Calculated properties

a (110)-oriented cubic Co2AlGe surface (Fm-3m) was studied in DFT-r2SCAN, where its electron work function equals 4.67 eV. orthorhombic YAl3N4 (Pmn21) was studied in DFT-r2SCAN, where its theoretical density equals 3.90 g/cm^3 and its cohesive energy per atom equals 5.84 eV/atom. orthorhombic Sr6Ga3O (Cmc21) was studied in DFT-HSE06, where its computed bandgap equals 0.00 eV. Within DFT-r2SCAN, a (10-10)-oriented rhombohedral Ca3NbO6 surface (R-3) is found to have an ionization energy of 5.31 eV. Within DFT-HSE06, monoclinic CaSb2F8 (C2/m) is found to have a computed minimum direct band gap of 5.98 eV. Within DFT-HSE06, Mg2Cd2Te3Se (Cm) is found to have a computed minimum direct band gap of 2.10 eV. monoclinic YSb3S6 (P21/m) was studied in r2SCAN+rVV10, where its theoretical density equals 4.55 g/cm^3, its decomposition energy ΔEd (compound minus competing phases) equals 46 meV/atom and its cohesive energy per atom equals 3.92 eV/atom. sulvanite-type Cu3VTe4 was studied in r2SCAN+rVV10, where its K0 equals 37 GPa. Within DFT-r2SCAN, triclinic Na4Fe3AlO8 (P1) is found to have a largest atom-resolved magnetic moment of 3.61 μ_B, a saturation magnetic polarisation Js of 0.00 T and an E(lowest non-FM order) − E(FM) of -279 meV per magnetic atom. rhombohedral LiCa3RuO6 (R-3c) was studied in DFT-r2SCAN, where its formation energy per atom equals -2.52 eV/atom. tetragonal Sr2SiO3Cl2 (I4/m) was studied in DFT-r2SCAN, where its G-modulus equals 26 GPa and its tensile modulus equals 68 GPa. Within HSE06 fit to orders, Monte Carlo, BaFe2O4 (Cmc21) (remark: classical, and 957 K with the quantum factor) is found to have a T_N from exchange constants fitted to HSE06 energies of spin configurations of 684 K. When it is measured, the Néel temperature is 880 K (orthorhombic). tetragonal La2Pd3P4 (P-4m2) was studied in DFT-r2SCAN, where its K0 equals 116 GPa. Within DFT-r2SCAN, a (110)-oriented cubic KBaP surface (F-43m) is found to have a surface energy σ of 0.40 J/m2. rhombohedral KYO2 (R-3m) was studied in DFT-r2SCAN, where its theoretical density equals 4.15 g/cm^3, its decomposition energy ΔEd (compound minus competing phases) equals -141 meV/atom and its cohesive energy per atom equals 5.68 eV/atom. a (110)-oriented zinc-blende GaBi surface (F-43m) was studied in r2SCAN+D4, where its surface energy σ equals 0.50 J/m2. cubic Li3Cu13 (Im-3m) was studied in DFT-r2SCAN, where its magnetization M equals 0.00 μB/atom. Within DFT-r2SCAN, Li3SrCuN2 (I41md) is found to have a formation energy per atom of -0.49 eV/atom. Within DFT-HSE06, hexagonal Cs2SnGe3O9 (P63/m) is found to have a volume of 16.4 Å3/atom. In experiments on Cs2SnGe3O9 (P63/m), the volume is 16.06 Å³/atom (diffraction). Within r2SCAN+DMFT at 600 K with U = 4.2 eV, tetragonal SrMo2O4 (I41/amd) (u: 4.2, double counting: following, bands: r2scan, kelvin: 600) is found to have a relative DMFT spectral weight of the magnetic ions at the poorer gap edge (taken as 0 for no gap or a gap set by a wide band) of 80 %. Within AFQMC on cohesion (against r2SCAN+rVV10), rhombohedral HgZnSeS (R3m) is found to have a cohesive energy correction ΔE_coh from AFQMC of -0.13 eV/atom. Within DFT-r2SCAN, the (101) surface of Sr(OH)2 (Pnma) is found to have a surface energy σ of 0.33 J/m2. Within the RPA on the rivals' mixture (on r2SCAN's orbitals), tetragonal Mo3B2 (P4/mbm) is found to have a RPA energy relative to competing phases of 15 meV/atom. hexagonal ZrMn6Si6 (P6/mmm) was studied in r2SCAN+DMFT at 600 K with a fixed double counting, paramagnetic, where its charge gap of the paramagnetic DMFT solution equals 0.0 eV and its largest equal-time local moment along one axis in DMFT equals 2.16 μ_B. Within r2SCAN+U, rhombohedral MnZrO3 (R-3) is found to have a theoretical density of 5.23 g/cm^3 and a decomposition energy ΔEd (compound minus competing phases) of 40 meV/atom. Zr2ON2 (C2/m) was studied in DFT-r2SCAN, where its formation energy per atom equals -2.35 eV/atom. Within DFT-r2SCAN, a (201)-oriented cubic WSi surface (P213) is found to have an electron work function of 4.58 eV. a (02-21)-oriented rhombohedral Bi2CoFeO6 surface (R3) was studied in DFT-r2SCAN, where its surface energy σ equals 1.05 J/m2. monoclinic CuCdGaS3 (Cm) was studied in DFT-r2SCAN, where its volume equals 20.7 Å3/atom. Within DFT-r2SCAN, orthorhombic BaPdS2 (Cmcm) is found to have a weight loss as sulfur in the first decomposition step of 5.9 %. Within DFT-r2SCAN, monoclinic Mg2SbN3 (C2/m) is found to have a volume of 10.7 Å3/atom. Within DFT-r2SCAN, a (001)-oriented monoclinic Ag2In2GeS6 surface (Cc) is found to have a surface energy σ of 0.44 J/m2.